* hexagonal InN(0001)A covered by face-centered cubic Pt(111): r2SCAN+rVV10 with HSE06 band edges (remark: this method failed a lab check: a barrier's change between two metals on one substrate) Schottky barrier height for electrons -0.197 eV, Schottky barrier height for holes 0.881 eV
* orthorhombic GaO2H(100) covered by tetragonal MgF2(100): r2SCAN+rVV10 interface separation energy 1.58 J/m², d_min (film–substrate) 2.05 Å, interface dipole 0.437 eV
* cubic ZnS(111)A covered by hexagonal Cr2AlC(0001): r2SCAN+rVV10 (remark: this method failed a lab check: work of separation) interface separation energy 1.91 J/m²
* In4GaN5 (#4): DD-r2SCANH with spin-orbit coupling calculated E_g 0.92 eV; vs lab value: Ga0.2In0.8N (alloy, P63mc): band gap 0.98 eV (film, 10 K, photoluminescence)
* P21 HfZrO4(10-2) [ferroelectric hafnia (210)] on P3121 GeO2(10-10): r2SCAN+rVV10 d_min (film–substrate) 1.77 Å, interface dipole -2.94 eV
* cubic Si(110) covered by M-NdNbO4(010), lattice match 4: r2SCAN+rVV10 interface separation energy 1.24 J/m², d_min (film–substrate) 1.68 Å, interface dipole -1.22 eV
* PbGe7O16 (#65): DFT (r2SCAN) shear modulus 125 GPa, Young's modulus of elasticity 317 GPa
* orthorhombic LaInO3(100)/cubic Ge(110) junction: r2SCAN+rVV10 with HSE06 band edges valence band offset E_v(film) − E_v(substrate) -2.76 eV, conduction band offset E_c(film) − E_c(substrate) 0.916 eV
* KBeAs (#62): DFT (r2SCAN) heat of formation -0.56 eV atom⁻¹
* cubic ZnS(110) covered by cubic LaNi2(110): r2SCAN+rVV10 d_min (film–substrate) 2.18 Å, interface dipole -2.33 eV
* bilayer with PtS2 on top of PtSe2: r2SCAN+rVV10 binding energy per unit area 14.9 meV/Å^2, vdW gap width 3.36 Å, interface dipole 0.0588 eV
* Hf2OsZn (Fm-3m), partner: sapphire(0001): DFT (r2SCAN) W_ad on α-Al2O3(0001) (r2SCAN) 3.32 J/m²
* B1 KF(100)/orthorhombic MgSiN2(100) junction: r2SCAN+rVV10 with HSE06 band edges valence band offset E_v(film) − E_v(substrate) -3.25 eV, conduction band offset E_c(film) − E_c(substrate) -0.442 eV
* cubic HfO2(111) covered by hexagonal InN(0001)A: r2SCAN+rVV10 interface separation energy 0.954 J/m², d_min (film–substrate) 1.49 Å, interface dipole 0.689 eV
* cubic LaSn3(110) covered by cubic Ir(110): r2SCAN+rVV10 interface separation energy 3.86 J/m², d_min (film–substrate) 2.69 Å, contact potential across the interface 0.794 eV
* F-43m ZnSe(110) on R-3m Bi2Se3(0001), fit 2: r2SCAN+rVV10 interface separation energy 0.199 J/m², d_min (film–substrate) 3.37 Å, interface dipole -0.0351 eV